Calculated properties

We ran PBEsol on Rb₂KAu₃Sb₂ (R3̄m) (external pressure of 2 GPa) and found that its average volume per atom is 29.1 Å^3/atom.
We ran r2SCAN+D3(BJ) on Zn2OCl2 (P-3m1) and found that its average volume per atom is 15.7 Å^3/atom.
We ran RPA@r2SCAN on BeOsSi (I4mm) and found that its enthalpy of formation is -0.47 eV atom⁻¹.
When YIn₂ScN₄ (Pm) is calculated with PBEsol, the enthalpy of formation is -0.82 eV atom⁻¹.
When In₂Al₂N₃As (Pm) is calculated with LDA, the density of electronic states g(E) within roughly 0.4 eV on either side of the Fermi level is 0.145 states/eV per atom.
When TiBiTe₂ (P6̄m2) is calculated with PET-OMat-S (machine-learned potential) (remark: without LO-TO splitting), the highest Γ-point phonon frequency is 296 cm⁻¹.
When CrB-type YSi (uniaxial [010] strain of -4.5%) is calculated with HSE06, the average volume per atom is 20.9 Å^3/atom.
When MnCo₂Pd (P4mm) is calculated with PBEsol+SOC, the magnetic moment is 1.85 Bohr magnetons per atom.
We ran PET-OMAD-S (machine-learned potential) on AgAl₃ (C2/c) and found that its enthalpy of formation is -0.01 eV atom⁻¹.
In experiments on GaAl2N3 (alloy, P63mc), the band gap is 4.87 eV (film, optical transmittance and reflectance). When GaAl₂N₃ (I4/mmm) (external pressure of 20 GPa) is calculated with r2SCANh, the computed energy band gap is 4.65 eV.
When TaNi (P4/mmm) is calculated with HISS, the softest optical mode frequency at q = 0 (negative if unstable) is 173.4 cm⁻¹.
In experiments on TeO2 (alpha-TeO2 (paratellurite), P41212), the smallest direct gap is 3.79 eV (powder, diffuse reflectance spectroscopy). When gamma-TeO₂ is calculated with PBEsol+D3, the computed minimum vertical band gap is 3.052 eV.
We ran r2SCAN on BaCaZnSb₂ (Cmc2₁) (remark: without LO-TO splitting) and found that its highest Γ-point phonon frequency is 227 cm⁻¹.
We ran DSH on 2H-CuAlO₂ (P6₃/mmc) and found that its computed energy band gap is 4.23 eV.
We ran MACE-MPA-0 (machine-learned potential) on BaNiGa (P6₃/mmc) and found that its K0 is 38 GPa.
When Ba2TaVN6 (Amm2) is calculated with PET-OMat-S (machine-learned potential) (remark: doubtful: the cell and its end members may not have kept one structure), the E_mix (ref. BaVN₃ and BaTaN₃, both Cmcm) is 9.455 meV per atom.